Computed values

| Crystal | Symmetry | System | Functional | Remark | Result | expt. |
|---|---|---|---|---|---|---|
| TiTaAl2 | I4/mmm | - | DFT-PBE | - | ΔHf -0.3 eV/atom | - |
| Ruddlesden-Popper Ba2RuO4 | - | - | DFT-PBE | - | average volume per atom 16 Å³/atom | - |
| GaAlSb2 | Cm, monoclinic | -1.5% [010] uniaxial strain | PET-OMat-S+D3(BJ) (machine-learned potential) | - | strain-induced change in total energy 1.719 meV atom⁻¹; uniaxial tensile stress (negative in compression) -1.249 GPa | - |
| GeO2 | Cc | - | DFT-PBE | - | average volume per atom 17 Å³/atom | GeO2 (P42/mnm): volume 9.26 Å³/atom (diffraction) |
| SnSi2CGe2 | Cm, monoclinic | - | DFT (r2SCAN) | - | average volume per atom 19 Å³/atom | - |
| InB5As2Sb4 | P3m1, trigonal | - | DFT (r2SCAN) | - | density 5.885 g/cc; nearest-neighbor distance averaged over all atoms 2.228 Å; cell length a 3.745 Å; cell parameter along the c axis 18.71 Å; ⟨d⟩ from the B site to its 4 NNs 2.261 Å | - |
| Ag4CuAuIn2 | Pmm2, orthorhombic | with the lattice vectors of Ag4CuNiIn2 | WC | - | density of states N(E) averaged over approximately EF ± 0.2 eV 0.307 states/eV per atom | - |
| VFe2Hf | Fm-3m, cubic | - | SevenNet-0 (machine-learned potential) | without LO-TO splitting | ω_max(Γ) 174 cm⁻¹ | - |
| FePtNi2 | P2/m, monoclinic | - | DFT-PBE | - | average volume per atom 13 Å³/atom | - |
| CuHgI4 | P-4m2, tetragonal | - | vdW-DF2 | - | density of states N(E) averaged over approximately EF ± 0.2 eV 0.880 states/eV per atom | - |
| BaCaAsI | Pmm2 | - | PBEsol+D3(BJ) | - | electron effective mass m* 0.31 mₑ | - |
| GaVC2 | P63mc, hexagonal | - | RPBE | - | ΔHf 0.3 eV/atom | - |
| Bi5SbTe6 | P3m1, trigonal | biaxial ε∥ = -1.5%, (0001) plane | PBE+D3(BJ) | - | average volume per atom 33 Å³/atom | - |
| KLaZr2O6 | Fm-3m | - | DFT-PBEsol | - | density 5.411 g/cc; nearest-neighbor distance averaged over all atoms 2.232 Å; cell length a 8.244 Å; ⟨d⟩ from the Zr site to its 6 NNs 2.061 Å | - |
| KSnSb | P63mc | - | DFT (r2SCAN) | - | average volume per atom 37 Å³/atom | volume 35.89 Å³/atom (diffraction) |
| Mn2Sn2O7 | Fd-3m | - | DFT (r2SCAN) | - | net magnetic moment μ 0.7 Bohr magnetons per atom | - |
| FeGa2Te4 | P-42m, tetragonal | - | DFT (r2SCAN) | not the ground state | net magnetic moment μ 0.6 Bohr magnetons per atom | - |
| rock-salt NaBr | - | - | DFT (LDA) | - | ΔHf -1.9 eV/atom | formation enthalpy -361.41 kJ/mol, or -1.8729 eV/atom (single crystal, 298.15 K, solution calorimetry) |
| Ni4SiGe3 | Pm, monoclinic | - | DFT (r2SCAN) | - | density of states N(E) averaged over approximately EF ± 0.2 eV 0.265 states/eV per atom | - |
| HgZnTe2 | R3m, rhombohedral | - | WC | doubtful: so small a gap may close between the k-points | theoretical bandgap 0.0 eV | - |
| normal spinel CuGa2O4 | - | - | SevenNet-l3i5 (machine-learned potential) | not the ground state | average volume per atom 11 Å³/atom | - |
| In4GaP5 | R3m | - | DFT (r2SCAN) | - | electron effective mass m* 0.11 mₑ | - |
| Mg3CdZn2Se6 | P3m1, trigonal | - | MACE-MPA-0 (machine-learned potential) | - | elastic stiffness coefficient c44 15.43 GPa; polycrystalline Poisson's ratio ν (Hill average) 0.329; polycrystalline P-wave velocity 4.186 km/s; speed of sound (shear waves, polycrystal) 2.112 km/s; Debye temperature from elastic wave velocities 236.4 K | - |
| Si3C2Ge | Pmm2, orthorhombic | biaxial ε∥ = +1.6%, (010) plane | PBE+D3(BJ) | - | theoretical bandgap 0.0 eV | - |